Calculated properties

DFT (LDA) run on chalcopyrite CdSiAs2, substitutional Zn on the Cd site, sublattice concentration 1/8 (remark: doubtful: it includes the strain energy of another functional's geometry) finished: substitution energy E_sub = -0.17 eV
DFT-PBEsol run on LaTe2 (Pma2), (100) surface, 6.8 Å film finished: γ_surf = 0.80 J/m²
HSE06@PBE run on CsLiS (P63/mmc), (11-20) surface, 8.5 Å film finished: CBM depth below vacuum = 1.33 eV
PBE0@PBE run on monoclinic WMoSe4 (Cm), two-dimensional crystal, N = 2 layers finished: theoretical energy gap = 2.35 eV [experiment: Mo0.5W0.5Se2 (monolayer, P63/mmc): optical gap 1.65 eV (monolayer, 12 K, photoluminescence)]
DFT-HSE06 run on (110) monoclinic InGaS3 surface (C2/m), film 11.0 angstroms in thickness finished: ionization potential (IP) = 6.17 eV
DFT-PBE run on trigonal Zn8S7Se (P3m1), substitutional Li on the Zn site (site 4 of 8), x_Li = 12.5% (remark: doubtful: the moment doesn't fit the electron count, so bands are partly filled on this k-mesh) finished: net spin magnetization integrated over the cell = 0.500 μB, maximum local spin moment = 0.290 μB
DFT (LDA) run on Bi3Sb3Se4Te5, two-dimensional crystal finished: a = 4.149 Å, b = 10.98 Å, vertical height h between the lowest and highest atoms = 7.207 Å
PBE+D3(BJ) run on monoclinic BiSbSe2Te (P2/m), two-dimensional crystal, 1L finished: harmonic mean of the directional hole effective masses = 0.455 mₑ
DFT-PBE run on monoclinic W2Ta2SeSTe6 (Pm) (remark: doubtful: it relaxed to a cell whose proportions differ from the given one's by over 8%) finished: electronic DOS in a window of about ±0.4 eV centered on the Fermi energy = 0.399 states/eV per atom
DFT-PBEsol run on trigonal Si2CGe (P3m1) finished: electronic DOS in a window of about ±0.4 eV centered on the Fermi energy = 0.239 states/eV per atom
DFT-PBE run on rhombohedral Si5CGe4 (R3m), substitutional Bi on the Si site (site 2 of 5), sublattice concentration 1/15 (remark: doubtful: it includes the strain energy of another functional's geometry) finished: substitution energy E_sub = 1.44 eV
DFT-PBEsol run on orthorhombic SrHfO3 (Pnma), substitutional Sc on the Hf site, sublattice concentration 1/8 (remark: doubtful: the moment doesn't fit the electron count, so bands are partly filled on this k-mesh) finished: theoretical largest energy gap near the Fermi level = 4.179 eV, theoretical gap between the highest occupied and lowest unoccupied levels = 0.000 eV [experiment: SrHfO3 (Pnma): band gap 6.1 eV (film, spectroscopic ellipsometry)]